First-principles data

compound & space group & method & remark & result & expt. \\
\hline
CuTlO2 & R-3m & HISS & - & volume 14.7 Å³ per atom & - \\
tetragonal Sr2Ag2NiO2Se2 & I4/mmm & PBEsol & - & energy of formation -1.30 eV per atom & - \\
trigonal BaFeRuO6 & P312 & HSE06 & doubtful & net moment 0.00 μB per atom & - \\
ZrO2 & P42/nmc & LAK & - & volume 11.7 Å³ per atom & volume 11.16 Å³/atom (diffraction) \\